ordered Zr2Fe2Al0.5Ga0.5 (space group C2/m, no. 12) was studied in PBEsol, where its E_form equals -0.38 eV atom⁻¹.
Within r²SCAN, HfZr3C4 (space group Pm-3m) is found to have a ρ(300 K) of 18.5 micro-ohm cm.
Within MACE-MPA-0 (machine-learned potential), SiCN2 (space group Pmn2_1, no. 31) is found to have an average volume per atom of 9.5 Å^3/atom.
ordered Ga0.5Al1.5NSb (space group Cmm2, no. 35) was studied in MACE-MPA-0 (machine-learned potential), where its E_form equals -0.41 eV atom⁻¹.
Within HSE06, ordered Cs2MgPbAs1.5P0.5 (space group Fmm2, no. 42) is found to have an E_form of -0.42 eV atom⁻¹.
Hf2GaC (space group R-3m, no. 166) (uniaxial [11-20] strain of +1.5%, laterally clamped) was studied in SevenNet-l3i5 (machine-learned potential), where its strain energy equals 2.507 meV per atom and its uniaxial normal stress (compression negative) equals 3.201 GPa.
Cs2LiInI4 (space group P2/m, no. 10) was studied in PBEsol (remark: without LO-TO splitting), where its highest optical phonon frequency at Γ equals 147 cm⁻¹.
Within PET-MAD-S 1.6 (machine-learned potential), Sr2Ga2Al2Te5S3 (space group P1) is found to have an arithmetic mean of the Voigt and Reuss shear moduli of 16.27 GPa, a Hill Young's modulus E_H of 40.70 GPa, a highest Gamma-point phonon wavenumber of the calculated cell of 440.4 cm⁻¹, an energy of mixing ΔE_mix (reference states: SrGaAlTe4 and SrGaAlS4, both in space group P4/nbm) of 41.34 meV per atom, a Poisson's ratio (Hill) of 0.251 and a speed of sound (longitudinal, polycrystalline) of 3.347 km s⁻¹.
Within PBEsol, MnPb2 (space group I4/mcm, no. 140) (+1.5% shear, axes [110] and [001]) is found to have an electronic density of states near the Fermi level (within about 0.2 eV) of 0.676 states/eV per atom, a highest spin magnetic moment among all atomic sites of 3.518 μ_B, a strain energy of 0.369 meV per atom and a τ_shear of 0.344 GPa.
Within HSE06, MgBr2 (space group I-42d) (on the lattice of MgCl2) is found to have a calculated lowest direct band-gap energy E_dir of 5.413 eV. Experiment gives unstrained MgBr2 (P-3m1) a band gap of 8.2 eV.
Mo2SiC (space group Imm2, no. 44) was studied in LDA (remark: doubtful: it includes the strain energy of another functional's geometry), where its E_form equals 0.01 eV atom⁻¹.
Lu2Ni2Te (space group P-6m2, no. 187) was studied in r²SCAN, where its calculated band-gap energy equals 0.00 eV.
ordered Zr2As0.25P0.75 (space group I4mm, no. 107) was studied in vdW-DF3-opt2 (remark: doubtful: it includes the strain energy of another functional's geometry), where its energy of mixing ΔE_mix (reference states: Zr2As and Zr2P, both in space group P4/nmm) equals 3.314 meV per atom.
Within HSE06, Pb2MgSnTe4 (space group R3m) (-2% biaxial strain in the (11-20) plane) is found to have a (11-20) out-of-plane strain of 1.668 %.
full-Heusler ScPd2Sn (uniaxial [001] strain of +1%) was studied in PBEsol, where its ab-plane electron-phonon resistivity at room temperature equals 53.35 micro-ohm cm, its c-axis resistivity due to electron-phonon scattering at room temperature equals 51.33 micro-ohm cm, its λ_e-ph equals 0.761 and its electron mean free path at room temperature equals 3.329 nm. As measured, unstrained ScPd2Sn (Fm-3m) has an electron–phonon coupling constant of 0.52 (polycrystal, by McMillan's formula, inverted McMillan formula from Tc and the Debye temperature). As measured, unstrained ScPd2Sn (Fm-3m) has a resistivity of 86.38 μΩ cm (polycrystal, 300 K, ac van der Pauw four-probe).
YPdP (space group P6_3/mmc, no. 194) (biaxial ε_∥ = +2%, (0001) plane) was studied in PET-OMat-S (machine-learned potential) (remark: without LO-TO splitting), where its highest optical phonon frequency at Γ equals 274 cm⁻¹.
rutile SnO2 (under biaxial strain of +1.5% in the (100) plane, other dimensions fixed) was studied in r²SCAN, where its mean NN distance equals 2.083 Å, its minimum first-shell distance around O equals 2.083 Å and its longest O–neighbour distance in the first coordination sphere equals 2.091 Å.
LaAu4 (space group I4/mmm, no. 139) was studied in r²SCAN, where its electronic density of states near the Fermi level (within about 0.4 eV) equals 0.341 states/eV per atom.
Nb2Mo3 (space group R-3m, no. 166) (at a pressure of 2 GPa) was studied in r2SCAN+D3(BJ), where its electronic density of states near the Fermi level (within about 0.2 eV) equals 0.534 states/eV per atom.
Sn5Ge2Si3 (space group R3m) (at 1 GPa) was studied in PBEsol, where its lowest zone-center optical phonon frequency (negative if imaginary) equals 26.00 cm⁻¹.
LaYGaSi (space group Amm2, no. 38) was studied in r²SCAN, where its density ρ equals 5.410 g/cc, its mean NN distance equals 2.830 Å, its lattice constant a equals 4.038 Å, its unit-cell parameter b equals 4.440 Å, its lattice parameter c equals 11.15 Å and its mean distance d_avg of the 2 nearest atoms from the Si site equals 2.562 Å.
Ba2Ga (space group I4/mcm, no. 140) was studied in r²SCAN (remark: without LO-TO splitting), where its highest optical phonon frequency at Γ equals 105 cm⁻¹.
Sb4AlP4As (space group I-4m2, no. 119) was studied in HSE06, where its electronic density of states near the Fermi level (within about 0.2 eV) equals 0.281 states/eV per atom.
Within HSEsol, AlB3P2As2 (space group P3m1) (+2% biaxial strain in the (0001) plane, other dimensions held) (remark: doubtful) is found to have a calculated lowest direct band-gap energy E_dir of 0.776 eV.